Computed values

Q: What does r2SCAN+D3(BJ)-ATM give for orthorhombic YInOSe2 (Aem2, #39) (on the lattice of LaInOSe2)?
A: The theoretical energy gap is 1.35 eV.

Q: What does HISS give for trigonal AlSiS3 (P-31m, #162)?
A: The theoretical energy gap is 3.16 eV.

Q: What does HSE06 hybrid DFT give for cubic V3Zn (Pm-3n, #223) (on the lattice of V3Au)?
A: The theoretical energy gap is 0.00 eV.

Q: What does rSCAN give for Ag2Au (I4/mmm) (on the lattice of Pd2Au)?
A: The theoretical energy gap is 0.00 eV.

Task: estimate the HSE06 hybrid DFT result for monoclinic MgCdSn2O6 (Pm, #6).
Answer: theoretical energy gap 2.95 eV

Task: estimate the r2SCANh result for orthorhombic red lead (Pbam, #55).
Answer: theoretical energy gap 1.92 eV
Measurements on Pb3O4 (P42/mbc) find a band gap of 2.1 eV (powder, optical).

Task: estimate the optPBE-vdW result for B2 rhodium aluminide (+2% biaxial strain in the (111) plane).
Answer: theoretical energy gap 0.00 eV

Task: estimate the DFT-LDA result for Rb4OCl2 (I4/mmm).
Answer: theoretical energy gap 0.21 eV

Task: estimate the HSE06 hybrid DFT result for trigonal Pb2SnSTe2 (P3m1, #156) (at 1.5 GPa).
Answer: theoretical energy gap 0.65 eV

Q: What does PBE0 give for Pb4CdSTe4 (R3m)?
A: The theoretical energy gap is 1.52 eV.

Q: What does HSE06 hybrid DFT give for alpha-tantalum hemicarbide (P-3m1, #164) (+0.8% biaxial strain in the (11-20) plane)?
A: The theoretical energy gap is 0.00 eV.
Experimentally, unstrained Ta2C (P-3m1) has a band gap of 0 eV (a metal, no gap).

Task: estimate the HSE06 hybrid DFT result for tetragonal ordered Ga0.5Al0.5Bi (I-42d, #122).
Answer: theoretical energy gap 0.00 eV

Q: What does HSEsol give for pyrochlore lutetium titanate (at 4.5 GPa)?
A: The theoretical energy gap is 4.27 eV.

Q: What does HSE06 hybrid DFT give for rhombohedral Sn2SSeTe2 (R3m, #160)?
A: The theoretical energy gap is 0.00 eV.

Task: estimate the GW (G0W0@HSE06) result for triclinic Tl2SeSO5 (P1, #1).
Answer: theoretical energy gap 5.33 eV

Q: What does evGW@r2SCAN give for monoclinic BaSrScNbO6 (Cm, #8) (+1% biaxial strain in the (001) plane)?
A: The theoretical energy gap is 5.22 eV.

Task: estimate the DFT (PBEsol) result for CdAs2 (P-3m1).
Answer: theoretical energy gap 0.00 eV
Measurements on CdAs2 (I4122) find a band gap of 1.0 eV (298 K).

Task: estimate the HSE06 hybrid DFT result for orthorhombic WSi (Amm2, #38).
Answer: theoretical energy gap 0.00 eV

Q: What does DD-r2SCANH give for monoclinic Li2Mg2TlGaO6 (C2, #5)?
A: The theoretical energy gap is 4.31 eV.

Task: estimate the HSE06 hybrid DFT result for rhombohedral ordered MgS0.5Se0.5 (R-3m, #166).
Answer: theoretical energy gap 2.90 eV

Task: estimate the HSE06 hybrid DFT result for hexagonal CaYPd4In2 (P-6m2, #187).
Answer: theoretical energy gap 0.00 eV

Q: What does HSE06 hybrid DFT give for monoclinic NiPd4Bi (C2/m, #12)?
A: The theoretical energy gap is 0.00 eV.

Q: What does HSE06 hybrid DFT give for rhombohedral Mg3Hg2SSe4 (R3m, #160)?
A: The theoretical energy gap is 1.02 eV.

Task: estimate the HSE06 hybrid DFT result for monoclinic K2SnBr4 (C2/m, #12).
Answer: theoretical energy gap 3.11 eV